Simulation summary

crystal	symmetry	system	theory	remark	result	expt.
hcp iridium	P63/mmc	Pt substitutional (Pt_Ir), sublattice concentration 1/36	r2SCAN	-	density of states N(E) averaged over approximately EF ± 0.4 eV 1.130 states/eV per atom	-
GeH	P-3m1	sheet, 2 layers	r²SCAN+rVV10	-	E_vac − E_CBM 3.6 eV	-
Tl3SbS3	R3m	neutral S interstitial, 28-atom cell, from the pure elements	r2SCAN	doubtful: it includes the strain energy of another functional's geometry	formation energy E_f 0.9 eV	-
rutile (titanium(IV) oxide)	-	(001) facet, 4.4 Å thick layer	PBEsol	doubtful: it includes the strain energy of another functional's geometry	γ_surf 2.1 J m-2	TiO2 (rutile, P42/mnm): mean surface energy = 2.2 J/m² (anhydrous surface)
trigonal In3AsSb2	P3m1	-	LDA	doubtful: it includes the strain energy of another functional's geometry	formation energy from the elements -0.1 eV/atom	-
monoclinic AlGaP2	Cm	-	PET-MAD-S 1.6 (machine-learned potential)	-	formation energy from the elements -0.4 eV/atom	-
NaBiAsBr	R3m	sheet, 3 layers	LDA	doubtful	electron work function 3.8 eV	-
ferroelectric lithium metaniobate	-	-	vdW-DF2	-	atomic volume 11 Å^3/atom	volume = 10.55 Å³/atom (diffraction)
orthorhombic HfTiN(100) surface	Pmn21	7.9 Å thick layer	MACE-MPA-0 (machine-learned potential)	-	γ_surf 2.2 J m-2	-
monoclinic Sr2MgB2O6(100) surface	C2/m	4.0 Å thick layer	HSE06@PBE	-	E_vac − E_CBM 1.3 eV	-
triclinic In6AlGaP8	P1	-	PBE+D3	-	calculated band gap Eg 0.8 eV	-
B20 nickel monosilicide(001) surface	-	4.5 Å thick layer	LDA	doubtful: it includes the strain energy of another functional's geometry	γ_surf 1.5 J m-2	-
trigonal Mo2SSe3	P3m1	neutral Mo vacancy (V_Mo) (next to 3 S and 3 Se), 24-site supercell	PBE+D3(BJ)	-	mean radial displacement of the defect's first coordination shell (positive outward) -0.031 Å; max. displacement of host atoms 0.111 Å	-
monoclinic In2SeS	Pm	sheet, 2 layers thick	r²SCAN+rVV10	-	ionization potential 6.1 eV	-
trigonal MgZnSSe(11-20) surface	P3m1	6.0 Å thick layer	PET-MAD-S 1.6 (machine-learned potential)	-	γ_surf 0.5 J m-2	-
monoclinic Hf3Zr2S10	C2/m	sheet, 2 layers thick	PBE+D3(BJ)	-	cleavage energy Ecl 0.4 J m-2	-